[r²SCAN] Zr₂Ir₂FeCo (#12): density = 12.00 g/cm^3, average nearest-neighbour interatomic distance = 2.618 Å, mean bond length at the Co site for 6-fold coordination = 2.527 Å, mean bond length at the Fe site for 6-fold coordination = 2.505 Å
[HSE] Mg₃Se₂Te (#8): calculated energy band gap = 2.49 eV
[r²SCAN+SOC] (100)-oriented Pb₂CdSSe₂ surface (#44), 10.3 Å film (remark: doubtful: it includes the strain energy of another functional's geometry): surface energy γ = 0.55 J/m2
[r²SCAN] Ni6CuIn5 (P-6m2): electronic density of states near the Fermi level (within about 0.4 eV) = 0.533 states/eV per atom
[HSE] (100)-oriented SrRh₂Sn₂ surface (#129), 4.5 Å film: electronic density of states near the Fermi level (within about 0.2 eV) = 0.361 states/eV per atom
[vdW-DF-cx] beta-bismuth tantalate: calculated widest band gap in the vicinity of the Fermi level = 3.019 eV, calculated energy gap between occupied and unoccupied states = 3.019 eV [lab value: band gap 2.77 eV (powder, UV-visible diffuse reflectance)]
[HSE] Pt₅B₂ (#2), neutral native platinum interstitial, 28-atom cell: electronic density of states near the Fermi level (within about 0.4 eV) = 0.325 states/eV per atom
[HSE06+D3] ZrSnS3Se (Pmn21), sheet, 3 layers: calculated energy band gap = 0.86 eV
[rVV10] ZrS2I2 (P-1), neutral I vacancy (site 2 of 2), 30-atom cell: net spin magnetisation per cell = 1 Bohr magnetons, maximum spin magnetic moment on a single atom = 0.286 Bohr magnetons
[LDA] ScNiP (Pnma), (100) surface, 9.4 Å film: electronic density of states near the Fermi level (within about 0.2 eV) = 0.602 states/eV per atom
[MACE-MPA-0 (machine-learned potential)] cesium tetrachloroplatinate (Cs₂PtCl₄) (#123), copper substitutional on platinum, 1 in 4: energy of substitution = -0.31 eV
[PET-MAD-S 1.6 (machine-learned potential)] Ta5TiC5Si (Cm): bulk elastic modulus = 115 GPa
[r²SCAN+rVV10] (101)-oriented Nb₅Cr₄Fe surface (#123), 12.0 Å film: electronic density of states near the Fermi level (within about 0.2 eV) = 0.816 states/eV per atom, spin polarization around the Fermi energy = -22.53 %, maximum spin magnetic moment on a single atom = 3.514 Bohr magnetons
[MS-PBEl] SrCaPt₆Ga₄ (#191): mixing enthalpy with respect to P6/mmm SrPt₃Ga₂ and P6/mmm CaPt₃Ga₂ = 1.041 meV atom⁻¹
[PET-MAD-S 1.6 (machine-learned potential)] Au₅Sb₃ (#25), phosphorus substitutional on antimony (site 1 of 3), 1 in 12 (remark: doubtful: it relaxed to a cell whose proportions differ from the given one's by over 8%): energy of substitution = -0.10 eV
[r²SCAN-L] LaCu₃Ga₄ (#123), neutral copper-on-gallium antisite defect, 32-atom cell, from the pure elements (remark: doubtful: it includes the strain energy of another functional's geometry): E_form = 0.62 eV
[HSE] Cr₄CoGaS₈ (#216), bismuth substitutional on sulfur (next to 1 Co and 3 Cr), 1 in 32: net spin magnetisation per cell = 57 Bohr magnetons, maximum spin magnetic moment on a single atom = 3.304 Bohr magnetons
[r²SCAN] PdNi₃GeSi₃ (#6): cell parameter a = 5.309 Å, cell parameter along the b axis = 3.377 Å, c-axis lattice parameter = 5.801 Å
[r²SCAN] hcp aluminum, lithium substitutional, 2.78% Li (remark: doubtful): electronic density of states near the Fermi level (within about 0.4 eV) = 0.352 states/eV per atom
[HSE] L12 NbRu₃: calculated energy band gap = 0.00 eV [lab value: NbRu3 (phase not stated): band gap 0 eV (a metal, no gap)]
[r²SCAN] ZrTiNbN3 (C2/c): cell parameter a = 5.397 Å, cell parameter along the b axis = 9.421 Å, c-axis lattice parameter = 5.395 Å
[HSE] W₂Mo₃S₂Se₈, tantalum substitutional on tungsten (next to 6 Se) in a sheet, 16.7% Ta: calculated widest band gap in the vicinity of the Fermi level = 1.827 eV, calculated energy gap between occupied and unoccupied states = 0.000 eV
[r²SCAN] La2NBi (P4/nmm): volume per atom = 27.9 Å3/atom
[optPBE-vdW] Li2SrSnSe4 (I-42m), neutral Sr-on-Li antisite, 32-atom cell, from the pure elements (remark: doubtful: it includes the strain energy of another functional's geometry): E_form = -0.07 eV